DFT results

ZrTiO4 in F-43m, on the lattice of GeTiO4 / r2SCAN / computed VBM–CBM gap: 5.5 eV [experiment: unstrained ZrTiO4 (alloy, Pbcn): band gap 3.65 eV (diffuse reflectance at room temperature)]
rhombohedral manganese phosphorus triselenide (MnPSe$_{3}$) in R$\bar{3}$, rhombohedral, at 8 GPa / HSE06 / computed VBM–CBM gap: 1.4 eV [experiment: MnPSe3 (R-3) at ambient pressure: optical gap 2.5 eV]
InGaAlP3 in Imm2, +3% biaxial strain in the (001) plane / PBE0@PBE / computed VBM–CBM gap: 2.4 eV
orthorhombic W$_{2}$MoSi$_{6}$ in C222, orthorhombic, ε$_{biax}$ = +3% in the (001) plane / HSE06 / computed VBM–CBM gap: 0.3 eV